{"compound": "Al₃Si", "space_group": "Pm3̄m", "method": "PBEsol", "λe-ph": 0.793, "electron mean free path at 300 K [nm]": 10.09}
{"compound": "Cu2Sb-type MnAlGe", "space_group": "P4/nmm", "system": "uniaxial [001] strain of +2%", "measured": "unstrained MnAlGe (P4/nmm): ordered moment 1.4 μB (powder, for Mn, neutron diffraction)", "method": "r2SCAN+rVV10", "N(E) within ~0.2 eV of EF [states/eV per atom]": 0.314, "near-EF spin polarization [%]": 48.76, "highest spin moment of any atom [μB]": 2.611, "energy difference ΔE with respect to the unstrained lattice [meV per atom]": 4.386, "uniaxial stress (+ tensile, − compressive) [GPa]": 4.635}
{"compound": "ScSH", "space_group": "P-6m2", "method": "PBE0", "calculated bandgap energy [eV]": 2.40}
{"compound": "Mg₂CdZnTe₂Se₂", "space_group": "Pmm2", "method": "r2SCAN+D3(BJ)-ATM", "electron effective mass [m₀]": 0.17}
{"compound": "SbVO4", "space_group": "I41/amd", "method": "LDA", "enthalpy of formation [eV per atom]": -2.21}
{"compound": "Zr₂MnRh", "space_group": "P4/mmm", "method": "vdW-DF-cx", "calculated bandgap energy [eV]": 0.00}
{"compound": "MgYScPt₂", "space_group": "I4̄m2", "system": "+1.5% equibiaxial strain in (001)", "method": "PET-OMat-S (machine-learned potential)", "energy difference ΔE with respect to the unstrained lattice [meV per atom]": 3.144, "average in-plane stress (σxx + σyy)/2 (tensile > 0) [GPa]": 1.558}
{"compound": "Ta₂CoAl₃", "space_group": "R3̄m", "method": "HSE06", "calculated bandgap energy [eV]": 0.00}
{"compound": "In₃AsS₃", "space_group": "Cm", "system": "uniaxial [001] strain of +1.5%", "method": "MACE-MPA-0+D3(BJ) (machine-learned potential)", "lowest zone-centre optic mode frequency (negative when imaginary) [cm-1]": 34.39}
{"compound": "rock-salt SrO", "space_group": "Fm3̄m", "system": "shear strain of +3.6% between the [001] and [110] directions", "measured": "unstrained SrO (Fm-3m): highest zone-centre phonon 224.2 cm⁻¹ (TO mode)", "method": "sX-LDA", "remark": "without LO-TO splitting", "highest optical phonon frequency at Γ [cm-1]": 242}
{"compound": "Ca₂Pt₃Sn", "space_group": "R3̄m", "method": "r2SCAN", "ρ × λ parallel to the c axis [10⁻¹⁶ Ω m²]": 8.168}
{"compound": "LaY₂Ga", "space_group": "P4/mmm", "method": "PET-MAD-S 1.6 (machine-learned potential)", "second-order elastic constant C44 [GPa]": 32.96, "Poisson's ratio (Hill)": 0.288, "polycrystalline longitudinal elastic wave velocity vl [km s⁻¹]": 3.641, "vt (polycrystal) [km s⁻¹]": 1.987, "ΘD (elastic) [K]": 214.1}